DFT results

According to DFT (r2SCAN), IrZnIn2 [P6_3/mmc, no. 194] has a shear modulus of 47.3 GPa, a Young's modulus of 126 GPa, a Poisson ratio of 0.34, a density of 11 g/cm³, a hydrostatic bulk modulus of 129 GPa and a universal anisotropy index of 0.49.
According to DFT (r2SCAN), YTi2Pt9 [P4/mmm, no. 123] has a shear modulus of 100 GPa, a Young's modulus of 263 GPa, a Poisson ratio of 0.31, a density of 17 g/cm³, a hydrostatic bulk modulus of 229 GPa and a universal anisotropy index of 0.32.
According to DFT (r2SCAN), indium(III) arsenate (InAsO4) [Cmcm, no. 63] has a shear modulus of 45.1 GPa, a Young's modulus of 115 GPa, a Poisson ratio of 0.27, a density of 5.36 g/cm³, a hydrostatic bulk modulus of 75.2 GPa and a universal anisotropy index of 0.99.
According to DFT (r2SCAN), Nb3P [P4_2/n, no. 86] has a shear modulus of 77.3 GPa, a Young's modulus of 206 GPa, a Poisson ratio of 0.33, a density of 7.82 g/cm³, a hydrostatic bulk modulus of 204 GPa and a universal anisotropy index of 0.58. When it is measured, the density is 7.875 g/cm³ (X-ray).
At the DFT (r2SCAN) level, Na3MgHP2O8 [P-1] shows a shear modulus of 46.2 GPa, a Young's modulus of 116 GPa, a Poisson ratio of 0.26, a density of 2.92 g/cm³, a hydrostatic bulk modulus of 78.5 GPa and a universal anisotropy index of 0.24.
At the r2SCAN+rVV10 level, AgGaTe2 [I-42d] shows a shear modulus of 17.5 GPa, a Young's modulus of 46.9 GPa, a Poisson ratio of 0.34, a density of 5.96 g/cm³, a hydrostatic bulk modulus of 49.4 GPa and a universal anisotropy index of 0.81. Experiment gives it a density of 6.08 g/cm³ (chalcopyrite, 298 K) and a bulk modulus of 41.2 GPa (by x-ray diffraction under pressure, on a powder).
According to DFT (r2SCAN), Ba5SrPd4 [C2/m, no. 12] has a shear modulus of 9.5 GPa, a Young's modulus of 24.4 GPa, a Poisson ratio of 0.29, a density of 5.03 g/cm³, a hydrostatic bulk modulus of 18.6 GPa and a universal anisotropy index of 0.63.
According to DFT (r2SCAN), 8H-silicon carbide has a shear modulus of 203 GPa, a Young's modulus of 469 GPa, a Poisson ratio of 0.16, a density of 3.22 g/cm³, a hydrostatic bulk modulus of 228 GPa and a universal anisotropy index of 0.11. As measured, SiC (4H, P63mc) has a Poisson's ratio of 0.14 (single crystal, 298 K). As measured, SiC (6H, P63mc) has a shear modulus of 194 GPa (ceramic, representative of fully dense polycrystal) and a density of 3.22 g/cm³ (ceramic, hot pressed, 92% 6H with minor other polytypes, minimal porosity). As measured, SiC (α (mainly 6H), P63mc) has a Young's modulus of 410 GPa (ceramic, 99.3% dense, sintered with 3700 ppm B, minor graphite). As measured, SiC (β (cubic), F-43m) has a bulk modulus of 224 GPa.
At the DFT (r2SCAN) level, CuGe2P3 [Imm2, no. 44] shows a shear modulus of 58.3 GPa, a Young's modulus of 144 GPa, a Poisson ratio of 0.23, a density of 4.37 g/cm³, a hydrostatic bulk modulus of 90.2 GPa and a universal anisotropy index of 0.47. As measured, CuGe2P3 (alloy, F-43m) has a bulk modulus of 86.7 GPa. As measured, CuGe2P3 (phase not stated) has a density of 4.318 g/cm³.
According to DFT (r2SCAN), Na14Ba14CaN6 [Fm-3m, no. 225] has a shear modulus of 4.4 GPa, a Young's modulus of 11.1 GPa, a Poisson ratio of 0.26, a density of 2.71 g/cm³, a hydrostatic bulk modulus of 7.5 GPa and a universal anisotropy index of 0.23.
According to DFT (r2SCAN), BaZnOSe [Cmcm, no. 63] has a shear modulus of 35.3 GPa, a Young's modulus of 88.1 GPa, a Poisson ratio of 0.25, a density of 5.91 g/cm³, a hydrostatic bulk modulus of 58.3 GPa and a universal anisotropy index of 0.66.
According to DFT (r2SCAN), Mg2PtGaO6 [R3, no. 146] has a shear modulus of 82.9 GPa, a Young's modulus of 217 GPa, a Poisson ratio of 0.31, a density of 6.66 g/cm³, a hydrostatic bulk modulus of 190 GPa and a universal anisotropy index of 0.18.
According to r2SCAN+U+rVV10, CoMn2O6 [C2/m, no. 12] has a shear modulus of 47.6 GPa, a Young's modulus of 118 GPa, a Poisson ratio of 0.24, a density of 4.75 g/cm³, a hydrostatic bulk modulus of 41.8 GPa and a universal anisotropy index of 15.
According to DFT (r2SCAN), Nb2Co3Si [P6_3/mmc, no. 194] has a shear modulus of 120 GPa, a Young's modulus of 304 GPa, a Poisson ratio of 0.26, a density of 8.58 g/cm³, a hydrostatic bulk modulus of 210 GPa and a universal anisotropy index of 0.23.
At the DFT (r2SCAN) level, BaAgF4 [I4/mcm, no. 140] shows a shear modulus of 17.4 GPa, a Young's modulus of 47.3 GPa, a Poisson ratio of 0.36, a density of 5.03 g/cm³, a hydrostatic bulk modulus of 54.9 GPa and a universal anisotropy index of 0.28.
According to r2SCAN+rVV10, CaYRh [I4mm, no. 107] has a shear modulus of 21.0 GPa, a Young's modulus of 55.0 GPa, a Poisson ratio of 0.31, a density of 5.00 g/cm³, a hydrostatic bulk modulus of 47.6 GPa and a universal anisotropy index of 0.45.